First-principles data

SnPbSi2S6 [R3] / GGA-PBEsol / V/N 26.4 Å³ per atom
Cd2SSe [P3m1] / PET-OMat-S (machine-learned potential) / V/N 28.0 Å³ per atom
MnFe3 [Pm-3m] / PET-OMat-S (machine-learned potential) / V/N 11.1 Å³ per atom
W2MoSi3Ge3 [C2] / PET-MAD-S 1.6 (machine-learned potential) / V/N 14.1 Å³ per atom
GaAl2N3 [R3] / PET-OMAD-S+D3(BJ) (machine-learned potential) / V/N 10.6 Å³ per atom
Ta2W4CN5 [Cm] / r²SCAN / V/N 10.5 Å³ per atom
VAs [P6_3/mmc] / optB88-vdW / V/N 15.6 Å³ per atom
Mn3Ir [P6_3/mmc] / CHGNet 0.3.0 (machine-learned potential) / V/N 11.8 Å³ per atom
AlInAsSb [Pmm2] / GGA-PBE / V/N 29.9 Å³ per atom
Ti2PdNiSi2 [Pmc2_1] / MACE-MPA-0 (machine-learned potential) / V/N 14.1 Å³ per atom
zinc blende HgTe / RPBE / V/N 36.7 Å³ per atom [expt.: volume 33.85 Å³/atom (diffraction)]
CaAg [Cmcm] / GGA-PBE / V/N 27.4 Å³ per atom [expt.: volume 27.22 Å³/atom (diffraction)]